C3H5N3O8 (Cmc21): theory against experiment

Volume
- calculated, r2SCAN+D3(BJ): 9.955 Å³/atom
- calculated, vdW-DF3-opt2: 9.921 Å³/atom
- calculated, rVV10: 10.02 Å³/atom
- calculated, SevenNet-l3i5+D3(BJ) (machine-learned potential): 10.25 Å³/atom
- calculated, PET-OMat-S+D3(BJ) (machine-learned potential): 10.49 Å³/atom
- calculated, MACE-MPA-0+D3(BJ) (machine-learned potential): 10.92 Å³/atom
- calculated, LDA: 9.165 Å³/atom
- calculated, r2SCAN+rVV10: 9.72 Å³/atom
- calculated, r2SCAN+D4: 9.989 Å³/atom
- calculated, HSE06+D3(BJ): 10.38 Å³/atom
- measured: 10.48 Å³/atom (293 K, diffraction)